Simulation summary

At the r2SCAN with independent particles and HSE06's gap, where absorption reaches 1 per μm level, spinel ZnCr2Se4 (on the r2SCAN structure) (remark: by direct transitions alone, 0.78 eV above the indirect gap) shows a theoretical optical band gap of 1.96 eV. Experimentally, ZnCr2Se4 (Fd-3m) has an optical gap of 1.28 eV (at room temperature, by optical measurement, on a single crystal).
At the r2SCAN with independent particles and G0W0's gap, where absorption reaches 1 per μm level, fluorite cadmium fluoride (on the r2SCAN structure) (remark: by direct transitions alone, 0.87 eV above the indirect gap) shows a theoretical optical band gap of 7.32 eV. Experiment gives it a band gap of 8.0 eV (approximate).
At the r2SCAN+U+rVV10 with independent particles and HSE06's gap, where absorption reaches 1 per μm level, CdCl2-type cobalt(II) chloride (space group R-3m, No. 166) (on the r2SCAN+U+rVV10 structure) shows a theoretical optical band gap of 4.54 eV. As measured, it has an optical gap of 3.35 eV (single crystal, charge-transfer absorption edge).
According to r2SCAN with independent particles and HSE06's gap, where absorption reaches 1 per μm, β-K2SO4-type barium orthosilicate (on the r2SCAN structure) has a theoretical optical band gap of 6.69 eV.
At the r2SCAN+rVV10 with independent particles and HSE06's gap, where absorption reaches 1 per μm level, RbPb2Cl5 (space group P2_1/c, No. 14) (on the r2SCAN+rVV10 structure) (remark: by direct transitions alone, 0.21 eV above the indirect gap) shows a theoretical optical band gap of 4.79 eV. Experimentally, RbPb2Cl5 (P21/c) has a band gap of 4.83 eV (monoclinic).
According to r2SCAN with independent particles and HSE06's gap, where absorption reaches 1 per μm, alpha-cadmium phosphide (space group P4_2/nmc, No. 137) (on the r2SCAN structure) has a theoretical optical band gap of 0.73 eV. As measured, Cd3P2 (P42/nmc) has a band gap of 0.55 eV (tetragonal, low (cryogenic) temperature).
According to r2SCAN+rVV10 with independent particles and HSE06's gap, where absorption reaches 1 per μm, CsBa2SnS4Cl (space group P2_1/c, No. 14) (on the r2SCAN+rVV10 structure) has a theoretical optical band gap of 3.78 eV. Experimentally, CsBa2SnS4Cl (α, monoclinic) has a band gap of 2.6 eV.
At the r2SCAN+U with independent particles and HSE06's gap, where absorption reaches 1 per μm level, inverse spinel magnesium ferrite (space group Imma, No. 74) (on the r2SCAN+U structure) (remark: by direct transitions alone, 0.58 eV above the indirect gap) shows a theoretical optical band gap of 3.31 eV.
According to r2SCAN with independent particles and G0W0's gap, where absorption reaches 1 per μm, alpha-bismuth triborate (space group C2, No. 5) (on the r2SCAN structure) (remark: by direct transitions alone, 0.62 eV above the indirect gap) has a theoretical optical band gap of 7.00 eV. When BiB3O6 (C2) is measured, the band gap is 4.55 eV (single crystal).
At the r2SCAN+rVV10 with independent particles and HSE06's gap, where absorption reaches 1 per μm level, demicheleite-(Cl) (bismuth sulfochloride) (on the r2SCAN+rVV10 structure) (remark: by direct transitions alone, 0.40 eV above the indirect gap) shows a theoretical optical band gap of 2.95 eV. In the lab, it shows a band gap of 1.89 eV (experimental value quoted from Springer Materials).
According to r2SCAN with spin-orbit coupling, by independent particles and with the shift to HSE06's gap, where absorption reaches 1 per μm, bixbyite indium(III) oxide (space group Ia-3, No. 206) (on the r2SCAN structure) has a theoretical optical band gap of 3.31 eV. Measurements on it find a band gap of 2.8 eV (cubic, direct).
At the r2SCAN with independent particles and HSE06's gap, where absorption reaches 1 per μm level, α-FeP4 (space group P21/c) (on the r2SCAN structure) (remark: by direct transitions alone, 0.26 eV above the indirect gap) shows a theoretical optical band gap of 2.31 eV. Experiment gives FeP4 (P21/c) a band gap of 0.32 eV (monoclinic, 300 K, thermal gap, twice the resistivity activation energy, resistivity vs temperature).
According to G0W0 and the Wannier-Mott model, for the lowest exciton, which may be dark or indirect, In6S7 (hexaindium heptasulfide) (space group P2_1/m, No. 11) (on the r2SCAN structure) (remark: with the binding by the Wannier–Mott model) has a theoretical optical band gap of 1.03 eV. Measurements on it find a band gap of 0.75 eV (intrinsic dark conductivity).
According to r2SCAN+rVV10 with independent particles and HSE06's gap, where absorption reaches 1 per μm, rock-salt rubidium bromide (space group Fm-3m, No. 225) (on the r2SCAN+rVV10 structure) has a theoretical optical band gap of 5.54 eV. In the lab, RbBr (Fm-3m) shows a band gap of 7.4 eV (rocksalt).
According to r2SCAN with spin-orbit coupling, by independent particles and with the shift to HSE06's gap, where absorption reaches 1 per μm, AgI (space group F-43m) (on the r2SCAN+rVV10 structure) has a theoretical optical band gap of 2.31 eV. Measurements on AgI (F-43m) find a band gap of 2.8 eV (zincblende).
According to r2SCAN+rVV10 with independent particles and HSE06's gap, where absorption reaches 1 per μm, Pb5S2I6 (space group C2/m) (on the r2SCAN+rVV10 structure) has a theoretical optical band gap of 2.83 eV. Experiment gives it an optical gap of 2.0 eV (approximate value, reflection spectra).